DFT results

CHGNet 0.3.0 (machine-learned potential) run on Ca2Co3Au (R-3m), +2% biaxial strain in the (10-10) plane finished: atomic volume = 17.5 Å3/atom
optB88-vdW run on Mg3AuN (magnesium gold nitride) (Pm-3m) finished: density of states within about 0.2 eV of the Fermi energy = 0.274 states/eV per atom, Voigt–Reuss–Hill shear modulus = 51.28 GPa, E_Hill = 129.3 GPa, elastic constant C11 = 152.1 GPa, elastic constant C12 = 58.89 GPa, elastic constant C44 = 54.67 GPa
r2SCAN-L run on BaSrW2O8 (barium strontium tungsten oxide) (I-4m2) (remark: doubtful) finished: mh* (harmonic average over directions) = 2.655 m_e
DFT-r2SCAN run on SrTa2S5O (Cm), uniaxial [001] strain of +1% finished: length of lattice vector a = 6.260 Å, lattice constant b = 10.23 Å, lattice parameter c = 6.349 Å, ρ_calc = 5.132 g cm⁻³, nearest-neighbor distance averaged over all atoms = 2.285 Å, shortest S–X distance (X in the first shell) = 2.419 Å
AM05 run on NiAgIn4 (P4/mmm) finished: atomic volume = 21.2 Å3/atom
r2SCAN+D3(BJ) run on BSeF (P3m1) (remark: doubtful) finished: mh* (harmonic average over directions) = 0.331 m_e
DFT-PBEsol run on InAl2N3 (indium aluminum nitride) (Cmc2_1) finished: ΔEf = -1.02 eV/atom
DFT (LDA) run on Zr2CuAs4 (zirconium copper arsenide) (P-4m2), biaxial ε∥ = -1.5%, (001) plane finished: density of states within about 0.2 eV of the Fermi energy = 0.248 states/eV per atom, ΔE vs. the undeformed cell = 4.704 meV/atom, average of the two in-plane principal stresses (tension taken as positive) = -2.791 GPa
DFT-r2SCAN run on PtCoO2 (R-3m), +4.5% shear strain between [1-100] and [11-20] finished: intrinsic resistivity at 300 K = 3.9 micro-ohm cm [expt.: unstrained PtCoO2 (delafossite 3R, R-3m): resistivity 1.8 μΩ cm (single crystal, in the basal plane, 295 K, electrical transport)]
DFT-PBEsol run on NbPt3 intermetallic (Pm-3m), biaxial ε∥ = +1%, (001) plane finished: atomic volume = 15.5 Å3/atom [expt.: unstrained NbPt3 (P21/m): volume 15.35 Å³/atom (diffraction)]
GAM run on Fr2Li3I2Br3 (C2/m) finished: calculated lowest direct band-gap energy E_dir = 3.726 eV
PET-OMAD-S (machine-learned potential) run on Ga4Al2Sb3P3 (P3m1) finished: atomic volume = 24.3 Å3/atom
vdW-DF run on SrO2 (strontium oxide) (C2/c), under 10 GPa pressure finished: calculated electronic band gap = 2.84 eV
MS-PBEl run on CaNi2Si2N (I4/mmm) finished: ΔEf = -0.69 eV/atom
DFT-HSE06 run on C49 HfSi2, under 4 GPa pressure finished: calculated electronic band gap = 0.00 eV [expt.: HfSi2 (Cmcm) at ambient pressure: band gap 0 eV (metallic, no gap)]
DFT-r2SCAN run on Cd3HgSTe3 (P3m1), -0.5% uniaxial strain along [11-20] finished: average strain perpendicular to the loading direction = 0.170 %
DFT-HSE06 run on SiC (P-6m2), uniaxial [0001] strain of -1% finished: calculated electronic band gap = 2.58 eV [expt.: unstrained SiC (phase not stated): band gap 3.26 eV]
DFT-r2SCAN run on BeZn3S4 (beryllium zinc sulfide) (P-43m), uniaxial [001] strain of -0.8% (remark: without LO-TO splitting) finished: highest phonon wavenumber at q = 0 (without LO–TO splitting) = 492 cm-1
MACE-MPA-0 (machine-learned potential) run on BaSrIn2O6 (barium strontium indium oxide) (Fm-3m) finished: bulk elastic modulus = 109 GPa
DFT-PBEsol run on Li2MgGeSe4 (I-4) finished: bulk elastic modulus = 34 GPa
GW (G₀W₀@PBEsol) run on Y2PbSnO6 (yttrium lead tin oxide) (R-3) finished: calculated electronic band gap = 4.35 eV
DFT-r2SCAN run on KSe8 (I4/mmm) finished: density of states within about 0.2 eV of the Fermi energy = 0.499 states/eV per atom
rVV10 run on PtPdSe4 (platinum palladium selenide) (C2/m) finished: frequency of the lowest Γ-point optical mode (negative values denote imaginary frequencies) = 82.58 cm-1
DFT-PBEsol run on TiNi2Si (P63/mmc) finished: density of states within about 0.2 eV of the Fermi energy = 0.661 states/eV per atom, Voigt–Reuss–Hill shear modulus = 103.5 GPa, E_Hill = 265.0 GPa, elastic constant C11 = 367.8 GPa, elastic constant C12 = 152.2 GPa, elastic constant C13 = 107.0 GPa